We ran DFT (PBEsol) on SrSnP (P4/nmm) and found that its unit-cell parameter a is 4.320 Å, its c-axis length is 8.888 Å, its calculated density is 4.750 g cm⁻³ and its average nearest-neighbour interatomic distance is 2.644 Å. Experiment gives it a = 4.345, c = 8.942 Å (NbCrN type). We ran r2SCAN+D3(BJ) on GeAsSe (Pnna) (+3% biaxial strain in the (001) plane) and found that its unit-cell parameter a is 5.234 Å, its b-axis length is 10.49 Å, its c-axis length is 11.55 Å, its calculated density is 4.746 g cm⁻³, its average nearest-neighbour interatomic distance is 2.407 Å and its minimum distance from Se to its nearest neighbors is 2.372 Å. When GeAsSe (Pnna) is measured, a = 5.062, b = 10.117, c = 11.687 Å (diffraction, on the paper's own axes). When unstrained GeAsSe (Pnna) is measured, the density is 5.03 g/cm³ (X-ray density, X-ray diffraction). When hexagonal WSnS$_{2}$Se$_{2}$ (P$\bar{6}$m2) is calculated with r2SCAN+D3(BJ), the unit-cell parameter a is 3.429 Å, the c-axis length is 12.71 Å, the calculated density is 6.734 g cm⁻³ and the average nearest-neighbour interatomic distance is 2.568 Å. When tetragonal ordered ZnSe$_{0.5}$Te$_{0.5}$ (I$\bar{4}$2d) is calculated with DFT (r2SCAN), the unit-cell parameter a is 5.890 Å, the c-axis length is 11.77 Å, the calculated density is 5.487 g cm⁻³, the average nearest-neighbour interatomic distance is 2.512 Å and the average distance between Zn and its 4 nearest neighbours is 2.552 Å. We ran DFT (r2SCAN) on orthorhombic SnPtO$_{4}$ (Cmmm) and found that its unit-cell parameter a is 6.552 Å, its b-axis length is 6.610 Å, its c-axis length is 3.207 Å, its calculated density is 9.033 g cm⁻³ and its average nearest-neighbour interatomic distance is 2.015 Å. When tetragonal K$_{2}$AuBr$_{4}$ (P4/mmm) is calculated with DFT (r2SCAN), the unit-cell parameter a is 7.491 Å, the c-axis length is 4.274 Å, the calculated density is 4.118 g cm⁻³, the average nearest-neighbour interatomic distance is 2.814 Å and the mean shortest distance from Br to any other atom is 2.578 Å. When LuTaO4 (P2/c) (+1.6% uniaxial strain along [010]) is calculated with hybrid DFT (HSE06), the unit-cell parameter a is 4.992 Å, the b-axis length is 5.768 Å, the c-axis length is 5.218 Å, the calculated density is 9.298 g cm⁻³, the average nearest-neighbour interatomic distance is 1.968 Å and the minimum distance from Lu to its nearest neighbors is 2.197 Å. Experiment gives LuTaO4 (M'-type fergusonite, P2/a, P2/c) a = 5.237, b = 5.424, c = 5.058 Å (ceramic, P2/a setting, powder XRD, on the paper's own axes). Experiment gives unstrained LuTaO4 (phase not stated) a density of 9.75 g/cm³. When tetragonal ordered Ba$_{0.5}$Sr$_{0.5}$Te (P4/mmm) (+1% uniaxial strain along [001]) is calculated with DFT (r2SCAN), the unit-cell parameter a is 4.875 Å, the c-axis length is 6.970 Å, the calculated density is 4.814 g cm⁻³, the average nearest-neighbour interatomic distance is 3.447 Å, the minimum distance from Sr to its nearest neighbors is 3.447 Å and the longest Sr–neighbour distance in the first coordination sphere is 3.485 Å. We ran DFT (PBEsol) on orthorhombic Cu$_{2}$MnZrSe$_{4}$ (Fmm2) and found that its unit-cell parameter a is 8.019 Å, its b-axis length is 8.034 Å, its c-axis length is 11.26 Å, its calculated density is 5.396 g cm⁻³ and its average nearest-neighbour interatomic distance is 2.424 Å. We ran r2SCAN+D3(BJ) on monoclinic tin sesquisulfide (C2/m) and found that its unit-cell parameter a is 6.671 Å, its b-axis length is 3.845 Å, its c-axis length is 9.250 Å, its calculated density is 4.809 g cm⁻³, its average nearest-neighbour interatomic distance is 2.640 Å and its average distance between S and its 3 nearest neighbours is 2.667 Å. Measurements on Sn2S3 (ottemannite, Pnma) find a density of 4.87 g/cm³ (synthetic). We ran DFT (r2SCAN) on tetragonal Mg$_{5}$ZnO$_{6}$ (P4/mmm) (at 1.5 GPa) and found that its unit-cell parameter a is 2.969 Å, its c-axis length is 12.59 Å, its calculated density is 4.231 g cm⁻³, its average nearest-neighbour interatomic distance is 2.089 Å, its minimum distance from Zn to its nearest neighbors is 2.100 Å and its longest Zn–neighbour distance in the first coordination sphere is 2.133 Å. When triclinic SiAsS (P$\bar{1}$) (+2.4% uniaxial strain along [100]) is calculated with HSE06+D3, the unit-cell parameter a is 4.512 Å, the b-axis length is 5.816 Å, the c-axis length is 6.309 Å, the calculated density is 3.090 g cm⁻³, the average nearest-neighbour interatomic distance is 2.227 Å and the minimum distance from As to its nearest neighbors is 2.390 Å. We ran hybrid DFT (HSE06) on monoclinic GaAlSSe$_{2}$ (Cc) (-1.5% biaxial strain in the (001) plane) and found that its unit-cell parameter a is 6.525 Å, its b-axis length is 11.51 Å, its c-axis length is 6.686 Å, its calculated density is 3.994 g cm⁻³, its average nearest-neighbour interatomic distance is 2.285 Å and its minimum distance from Al to its nearest neighbors is 2.187 Å. When orthorhombic Hf$_{3}$Ti$_{2}$In (Cmmm) (at 1.5 GPa) is calculated with DFT (r2SCAN), the unit-cell parameter a is 4.328 Å, the b-axis length is 13.25 Å, the c-axis length is 4.204 Å, the calculated density is 10.28 g cm⁻³, the average nearest-neighbour interatomic distance is 2.979 Å and the minimum distance from Ti to its nearest neighbors is 2.961 Å. We ran DFT (PBEsol) on BiI6InRb2 (#146) and found that its unit-cell parameter a is 8.644 Å, its c-axis length is 21.55 Å, its calculated density is 4.488 g cm⁻³, its average nearest-neighbour interatomic distance is 3.214 Å, its minimum distance from I to its nearest neighbors is 3.073 Å and its longest I–neighbour distance in the first coordination sphere is 3.263 Å. We ran DFT (r2SCAN) on tetragonal SiS2 (I-42d) (-1.5% uniaxial strain along [001]) and found that its unit-cell parameter a is 5.587 Å, its c-axis length is 8.563 Å, its calculated density is 2.291 g cm⁻³, its average nearest-neighbour interatomic distance is 2.135 Å, its minimum distance from S to its nearest neighbors is 2.135 Å and its longest S–neighbour distance in the first coordination sphere is 2.135 Å. Experiment gives unstrained SiS2 (I-42d) a = 5.42, c = 8.718 Å (X-ray diffraction). Experiment gives unstrained SiS2 (Ibam) a density of 2020 kg/m³, or 2.02 g/cm³ (298 K). When orthorhombic Ti$_{5}$Ru (Cmmm) (+2% uniaxial strain along [100]) is calculated with DFT (r2SCAN), the unit-cell parameter a is 4.614 Å, the b-axis length is 13.87 Å, the c-axis length is 3.076 Å, the calculated density is 5.741 g cm⁻³, the average nearest-neighbour interatomic distance is 2.667 Å and the minimum distance from Ru to its nearest neighbors is 2.535 Å. We ran DFT (r2SCAN) on Y2C electride (R-3m) and found that its unit-cell parameter a is 3.617 Å, its c-axis length is 18.40 Å, its calculated density is 4.537 g cm⁻³ and its average nearest-neighbour interatomic distance is 2.485 Å. In experiments on it, a = 3.617, c = 17.96 Å (anti-CdCl2 type). We ran hybrid DFT (HSE06) on monoclinic KRbMg$_{3}$GeP$_{4}$ (P2) and found that its unit-cell parameter a is 5.971 Å, its b-axis length is 5.982 Å, its c-axis length is 7.656 Å, its calculated density is 2.572 g cm⁻³, its average nearest-neighbour interatomic distance is 2.679 Å and its conventional-cell β is 111.5 deg. When monoclinic YBS$_{3}$ (C2/m) (+0.75% biaxial strain in the (001) plane) is calculated with hybrid DFT (HSE06), the unit-cell parameter a is 10.81 Å, the b-axis length is 8.108 Å, the c-axis length is 4.161 Å, the calculated density is 3.572 g cm⁻³, the average nearest-neighbour interatomic distance is 2.088 Å and the minimum distance from Y to its nearest neighbors is 2.775 Å. When B20 PtAl (P213) is calculated with DFT (r2SCAN), the unit-cell parameter a is 4.878 Å, the calculated density is 12.71 g cm⁻³, the average nearest-neighbour interatomic distance is 2.603 Å, the minimum distance from Al to its nearest neighbors is 2.603 Å and the longest Al–neighbour distance in the first coordination sphere is 2.625 Å. Experiment gives PtAl (P213) a = 4.855 Å (B20) and a density of 12.8 g/cm³ (X-ray). We ran hybrid DFT (HSE06) on monoclinic ordered LiTlS$_{0.5}$Te$_{1.5}$ (C2) (+1% biaxial strain in the (001) plane) and found that its unit-cell parameter a is 13.99 Å, its b-axis length is 6.453 Å, its c-axis length is 6.172 Å, its calculated density is 5.530 g cm⁻³, its average nearest-neighbour interatomic distance is 2.607 Å and its minimum distance from Tl to its nearest neighbors is 2.599 Å. When anatase titanium dioxide (I4$_{1}$/amd) is calculated with DFT (r2SCAN), the unit-cell parameter a is 3.786 Å, the c-axis length is 9.591 Å, the calculated density is 3.858 g cm⁻³, the average nearest-neighbour interatomic distance is 1.937 Å and the average distance between Ti and its 6 nearest neighbours is 1.954 Å. In experiments on TiO2 (I41/amd), a = 3.78, c = 9.51 Å (anatase, single crystal) and the density is 3.9 g/cm³ (anatase). When tetragonal LaCu$_{5}$F$_{8}$ (I$\bar{4}$m2) is calculated with hybrid DFT (HSE06) (remark: doubtful: two programs disagree under PBEsol), the unit-cell parameter a is 8.214 Å. We ran DFT (r2SCAN) on tetragonal ordered AlAs$_{0.8}$Sb$_{0.2}$ (I$\bar{4}$) (-1.6% uniaxial strain along [001]) and found that its unit-cell parameter a is 9.178 Å, its c-axis length is 5.685 Å, its calculated density is 3.859 g cm⁻³, its average nearest-neighbour interatomic distance is 2.477 Å, its minimum distance from As to its nearest neighbors is 2.458 Å and its longest As–neighbour distance in the first coordination sphere is 2.470 Å. We ran DFT (r2SCAN) on Ba2BiNbO6 (R-3) (-2% biaxial strain in the (0001) plane) and found that its unit-cell parameter a is 5.973 Å, its c-axis length is 15.04 Å, its calculated density is 7.207 g cm⁻³, its average nearest-neighbour interatomic distance is 2.161 Å, its minimum distance from O to its nearest neighbors is 1.987 Å and its longest O–neighbour distance in the first coordination sphere is 1.987 Å. When BP (P-6m2) (-1% uniaxial strain along [1-100]) is calculated with r2SCAN+rVV10, the unit-cell parameter a is 3.180 Å, the c-axis length is 7.385 Å, the calculated density is 2.131 g cm⁻³, the average nearest-neighbour interatomic distance is 1.836 Å, the minimum distance from P to its nearest neighbors is 1.836 Å and the longest P–neighbour distance in the first coordination sphere is 1.845 Å. In experiments on unstrained BP (cubic, F-43m), the density is 2.97 g/cm³ (theoretical density). When VRu2Hg (Fm-3m) (at 10 GPa) is calculated with DFT (r2SCAN), the unit-cell parameter a is 6.124 Å, the calculated density is 13.12 g cm⁻³, the average nearest-neighbour interatomic distance is 2.652 Å and the mean distance between the mercury site and the 8 closest atoms is 2.652 Å. We ran DFT (PBEsol) on monoclinic ordered In$_{0.6}$Ga$_{0.2}$Al$_{0.2}$As (Cm) and found that its unit-cell parameter a is 21.71 Å, its b-axis length is 4.181 Å, its c-axis length is 5.919 Å, its calculated density is 5.240 g cm⁻³, its average nearest-neighbour interatomic distance is 2.509 Å and its conventional-cell β is 105.8 deg. When monoclinic ordered K$_{0.5}$Na$_{0.5}$MgSi$_{2}$O$_{5}$F (C2/m) (-3% uniaxial strain along [100]) is calculated with DFT (r2SCAN), the unit-cell parameter a is 5.133 Å, the b-axis length is 9.175 Å, the c-axis length is 10.24 Å, the calculated density is 2.943 g cm⁻³, the average nearest-neighbour interatomic distance is 1.784 Å and the minimum distance from Si to its nearest neighbors is 1.584 Å. We ran DFT (r2SCAN) on monoclinic Cu$_{2}$HgSnSTe$_{3}$ (Cm) (at 3 GPa) and found that its unit-cell parameter a is 8.449 Å, its b-axis length is 8.484 Å, its c-axis length is 7.232 Å, its calculated density is 6.752 g cm⁻³, its average nearest-neighbour interatomic distance is 2.432 Å and its minimum distance from Te to its nearest neighbors is 2.534 Å. We ran DFT (PBEsol) on Heusler MnFe$_{2}$Si and found that its unit-cell parameter a is 5.520 Å, its calculated density is 7.691 g cm⁻³, its average nearest-neighbour interatomic distance is 2.390 Å, its minimum distance from Si to its nearest neighbors is 2.390 Å and its longest Si–neighbour distance in the first coordination sphere is 2.390 Å. When MnFe2Si (Fm-3m) is measured, a = 5.669 Å (X-ray diffraction).